Simulation summary

Crystal  Space group  Method  Result  measured
TaK₆As₄  P6₃mc  r2SCAN+rVV10  average Bader charge of K 0.76 e; average Bader charge of Ta 1.40 e; average Bader charge of As -1.49 e  -
AlPd₆Y  P4/mmm  DFT-r2SCAN  E_form -0.74 eV per atom  -
TiBiSb  Fmmm  DFT-r2SCAN  DOS(EF) (with SOC) 0.31 per eV per atom  -
WGdO₄I  C2/m  DFT-r2SCAN  on-site magnetic moment m_Gd 6.87 μB  -
V₂CoO₆  P2₁/c  r2SCAN+U  volume 10.3 Å^3/atom  V2CoO6 (C2): volume 11.12 Å³/atom (diffraction)
Mo₃NbHf₂  R3̄m  DFT-r2SCAN  stiffness coefficient c11 293 GPa; stiffness coefficient c12 152 GPa; stiffness coefficient c13 136 GPa; stiffness coefficient c33 291 GPa; stiffness coefficient c44 62.0 GPa; stiffness coefficient c14 1.9 GPa  -
V₄TiHf  F4̄3m  DFT-r2SCAN  total magnetic moment per atom 0.00 μ_B/atom  -
Mn2Fe3Ge  I41/amd  DFT-r2SCAN  real part of the relative permittivity at 633 nm -3.0; imaginary permittivity ε″ at 633 nm 30  -